{"compound": "triclinic GaCsCl3(010)", "space_group": "P-1, triclinic", "system": "6.6 Å slab", "method": "DFT (PBEsol)", "calculated minimum direct energy gap [eV]": 3.868}
{"compound": "orthorhombic Zn4CdSe4Te", "space_group": "Imm2, orthorhombic", "method": "DFT (r2SCAN)", "calculated minimum direct energy gap [eV]": 1.209}
{"compound": "La3NOS2", "space_group": "C2/m", "system": "(110) surface, 7.8 Å film", "method": "HISS+SOC", "calculated minimum direct energy gap [eV]": 3.228}
{"compound": "rhombohedral BiCaBaBr", "space_group": "R-3m, rhombohedral", "method": "DFT (r2SCAN)", "calculated minimum direct energy gap [eV]": 2.293}
{"compound": "LiCdPSe4", "space_group": "I-4", "system": "(100) surface, 6.2 Å film", "method": "hybrid DFT (HSE06)", "calculated minimum direct energy gap [eV]": 3.140}
{"compound": "orthorhombic SnGeSSe(100)", "space_group": "Pmmn, orthorhombic", "system": "4.0 Å slab", "method": "hybrid DFT (HSE06)", "calculated minimum direct energy gap [eV]": 2.087}
{"compound": "Cs2CuAuBr6", "space_group": "I4/mmm", "system": "(100) surface, 3.8 Å film", "method": "DFT (r2SCAN)", "calculated minimum direct energy gap [eV]": 0.187}
{"compound": "Sr3As2", "space_group": "Immm", "system": "(010) surface, 11.9 Å film", "method": "sX-LDA", "calculated minimum direct energy gap [eV]": 0.483}
{"compound": "CaInClBr2", "space_group": "Cmcm", "system": "(110) surface, 12.2 Å film", "method": "DFT (PBEsol)", "calculated minimum direct energy gap [eV]": 2.821}
{"compound": "monoclinic Ga2MgGeO6(010)", "space_group": "C2/c, monoclinic", "system": "10.4 Å slab", "method": "DFT (LDA)", "calculated minimum direct energy gap [eV]": 1.925}
{"compound": "orthorhombic HgMgS2", "space_group": "Pmc2_1, orthorhombic", "method": "HSEsol", "calculated minimum direct energy gap [eV]": 2.093}
{"compound": "GeS", "space_group": "R3m", "system": "(11-20) surface, 7.5 Å film", "method": "HSE06@PBE", "calculated minimum direct energy gap [eV]": 1.479, "measured": "bulk GeS (Pnma): smallest direct gap 1.7 eV (single crystal, 20 K, photoreflectance)"}
{"compound": "CaPb2Te3", "space_group": "Immm", "system": "(010) surface, 12.8 Å film", "method": "hybrid DFT (HSE06)", "calculated minimum direct energy gap [eV]": 1.857}
{"compound": "monoclinic InSe2", "space_group": "C2/m, monoclinic", "system": "two-dimensional (2D) nanosheet, 1-layer", "method": "HSE03", "calculated minimum direct energy gap [eV]": 1.474}
{"compound": "Na5HCl4", "space_group": "I4/mmm", "method": "TPSS", "calculated minimum direct energy gap [eV]": 4.820}
{"compound": "tetragonal ZnHgO2(110)", "space_group": "I-42d, tetragonal", "system": "3.5 Å slab", "method": "PBEsol+D3(BJ)", "calculated minimum direct energy gap [eV]": 1.927}
{"compound": "Mg2Pb2Se3Te", "space_group": "P1", "system": "(010) surface, 10.4 Å film", "method": "HISS+SOC", "remark": "doubtful: the cell's symmetry or starting geometry may have kept it from a lower structure", "calculated minimum direct energy gap [eV]": 1.225}
{"compound": "orthorhombic InNa5O4(010)", "space_group": "Pmmn, orthorhombic", "system": "3.8 Å slab", "method": "hybrid DFT (HSE06)", "calculated minimum direct energy gap [eV]": 2.009}
{"compound": "Na4CdAs2", "space_group": "R-3m", "system": "(11-20) surface, 12.8 Å film", "method": "hybrid DFT (HSE06)", "calculated minimum direct energy gap [eV]": 0.883}
{"compound": "tetragonal Sn2Pb3SeTe4(110)", "space_group": "I4/mmm, tetragonal", "system": "9.5 Å slab", "method": "HISS", "calculated minimum direct energy gap [eV]": 0.898}
{"compound": "monoclinic CaTiF6 (calcium hexafluorotitanate)", "space_group": "C2/m, monoclinic", "system": "(010) surface plane, 11.6 Å slab", "method": "hybrid DFT (HSE06)", "calculated minimum direct energy gap [eV]": 6.077}
{"compound": "monoclinic Sc4GeTe4(110)", "space_group": "C2/m, monoclinic", "system": "11.3 Å slab", "method": "hybrid DFT (HSE06)", "calculated minimum direct energy gap [eV]": 0.941}
{"compound": "trigonal Cd2MgSSe2(11-20)", "space_group": "P3m1, trigonal", "system": "7.8 Å slab", "method": "HISS+SOC", "calculated minimum direct energy gap [eV]": 2.742}
{"compound": "Be2SnGeP4", "space_group": "I-4", "system": "(100) surface, 10.5 Å film", "method": "DFT (LDA)", "remark": "doubtful: the cells may differ in a second way, such as a distortion that only some of them made, so their differences needn't come from the stated change", "calculated minimum direct energy gap [eV]": 0.885}
{"compound": "orthorhombic Zn3STe2(010)", "space_group": "Imm2, orthorhombic", "system": "12.4 Å slab", "method": "DFT (PBEsol)", "calculated minimum direct energy gap [eV]": 1.431}
{"compound": "rhombohedral Al3In2P5(11-20)", "space_group": "R3m, rhombohedral", "system": "6.0 Å slab", "method": "DFT (PBEsol)", "calculated minimum direct energy gap [eV]": 0.572}
{"compound": "InAl3PAs3", "space_group": "R3m", "system": "(11-20) surface, 4.1 Å film", "method": "DFT (r2SCAN)", "calculated minimum direct energy gap [eV]": 2.458}
{"compound": "Ga2S3", "space_group": "Cmc21", "system": "sheet, 1 layer", "method": "mBEEF", "calculated minimum direct energy gap [eV]": 2.475, "measured": "bulk Ga2S3 (α, monoclinic, Cc): optical gap 3.44 eV"}
{"compound": "LaPTe", "system": "film with its surfaces parallel to the (010) planes, slab thickness of about 8 Å, indexed in the ordered cell, Te atoms nearest the surface replaced with S", "method": "DFT (r2SCAN)", "calculated minimum direct energy gap [eV]": 0.230}
{"compound": "monoclinic SnSSe", "space_group": "C2/m, monoclinic", "method": "r2SCAN+D3(BJ)", "calculated minimum direct energy gap [eV]": 1.256}
{"compound": "Rb2PdBr4Cl2", "space_group": "I4/mmm", "system": "(101) surface, 5.9 Å film", "method": "hybrid DFT (HSE06)", "calculated minimum direct energy gap [eV]": 2.185}
{"compound": "orthorhombic SnGe2Se2Te(010)", "space_group": "Cmc2_1, orthorhombic", "system": "9.1 Å slab", "method": "N12-SX", "calculated minimum direct energy gap [eV]": 1.198}